| formula | space group | measured | method | bulk modulus [GPa] |
|---|---|---|---|---|
| HfZrN$_{2}$ (hafnium zirconium nitride) | Pmma | - | MACE-MPA-0 (machine-learned potential) | 250 |
| Sn$_{3}$Ge$_{4}$SiC$_{2}$ | Cm | - | MACE-MPA-0 (machine-learned potential) | 72 |
| Sn4S5Te3 | R3m | - | MACE-MPA-0 (machine-learned potential) | 28 |
| 3R-MoS2 | R3m | bulk modulus 49 GPa (3-layer polytype, powder, 300 K, synchrotron X-ray diffraction) | PBE+D3(BJ) | 63 |
| ScGaIn$_{2}$O$_{6}$ (scandium gallium indium oxide) | R3 | - | MACE-MPA-0 (machine-learned potential) | 159 |
| Cs$_{8}$BaPbBr$_{12}$ (cesium barium lead bromide) | R$\bar{3}$ | - | PBE | 10 |
| Mg$_{3}$Sn intermetallic | Cmmm | - | PBE | 42 |
| MgCd$_{3}$S$_{2}$Se$_{2}$ | Cm | - | PET-MAD-S 1.6 (machine-learned potential) | 54 |
| HfTiSi$_{4}$ (hafnium titanium silicide) | F222 | - | PET-MAD-S 1.6 (machine-learned potential) | 133 |
| Sn$_{3}$Ge$_{5}$ (tin germanide) | P$\bar{4}$3m | - | r²SCAN | 57 |
| rock-salt indium mononitride | - | bulk modulus 170 GPa | PBE | 158 |
| Cd3Hg3S3TeSe2 | P31m | - | PET-OMAD-S (machine-learned potential) | 52 |
| PbSn4SeTe4 | I4/mmm | - | PET-OMat-S (machine-learned potential) | 40 |
| Al$_{4}$PAs$_{2}$Sb | P$\bar{4}$2m | - | PET-OMat-S (machine-learned potential) | 64 |
| FeNiC$_{2}$O$_{6}$ | R$\bar{3}$ | - | CHGNet 0.3.0 (machine-learned potential) | 88 |
| Sn$_{3}$SiGe$_{2}$C$_{6}$ | Cm | - | PBE | 146 |